DFT results

PET-OMat-S (machine-learned potential) gives Ca3Zn3BiAs2H3 (R3) a formation energy of -0.55 eV per atom. OFR2 predicts that dicobalt silicide (Fm-3m) (-1% biaxial strain in the (001) plane) has a magnetic moment of 0.12 μB per atom. OFR2 gives SrCaLa4In2N2 (I4/mmm) (+3.6% uniaxial strain along [110]) a density of states within about 0.2 eV of the Fermi level of 0.459 states/eV per atom, an energy relative to the unstrained cell of 10.25 meV/atom and a uniaxial stress, positive in tension of 3.478 GPa. DFT-PBEsol gives AgInSTe (I212121) a volume of 28.0 Å³ per atom. DFT-HSE06 gives FeRu3 (C2/m) (remark: not the ground state) a calculated band gap of 0.00 eV. DFT (LDA) predicts that chalcopyrite cadmium tin arsenide (+1.6% biaxial strain in the (110) plane) (remark: without LO-TO splitting) has a highest zone-center phonon of 221 cm⁻¹. BLYP predicts that MgPb2SnSe2S2 (P2/m) has a calculated band gap of 0.31 eV. DFT-HSE06 predicts that Zr2AuGa (Cmmm) has a volume of 19.2 Å³ per atom. DFT-r2SCAN predicts that aluminum nitride (P42/mnm) has a volume of 10.8 Å³ per atom. In experiments on AlN (P63mc), the volume is 10.43 Å³/atom (diffraction). DFT-r2SCAN gives YZr2N3 (P-3m1) (remark: without LO-TO splitting) a highest zone-center phonon of 484 cm⁻¹. DFT-r2SCAN gives monoclinic indium germanate (+0.5% biaxial strain in the (001) plane) a calculated smallest direct gap of 2.701 eV. Experiment gives unstrained In2Ge2O7 (C2/m) a band gap of 4.43 eV. DFT (LDA) gives Sr3AlO (Pm-3m) a density of states within about 0.2 eV of the Fermi level of 1.038 states/eV per atom, a shear modulus (Hill average) of 27.59 GPa, a Young's modulus (Hill average) of 69.54 GPa, an elastic constant C11 of 73.53 GPa, an elastic constant C12 of 35.71 GPa and an elastic constant C44 of 35.54 GPa. DFT-HSE06 predicts that magnesium metaphosphate (P-31m) (on the lattice of MgAs2O6) has a calculated band gap of 5.88 eV. PET-OMAD-S (machine-learned potential) predicts that Ir3CuAl4 (P4/mmm) has a shear modulus (Hill average) of 83.53 GPa, a Young's modulus (Hill average) of 219.9 GPa, an elastic constant C11 of 335.1 GPa, an elastic constant C12 of 97.11 GPa, an elastic constant C13 of 163.1 GPa and an elastic constant C33 of 278.4 GPa. DFT-r2SCAN predicts that MgLiAgTiSe4 (I-4) has an electron effective mass of 0.89 electron masses. DFT-r2SCAN gives barium yttrium oxide (Fd-3m) a hole mass (harmonic mean over directions) of 1.432 m_e.